First-principles data

crystal	space group	case	method	theoretical min. direct gap [eV]	measured
monoclinic GaAlO3	-	+5.4% [001]/[010] shear strain	GGA-PBEsol	3.223	GaAlO3 (alloy, R-3c): band gap = 6.45 eV (film, XPS energy-loss onset)
cubic cadmium sulfide	F-43m	-	PBEsol0	2.680	band gap = 2.4 eV (zincblende, 300 K, direct)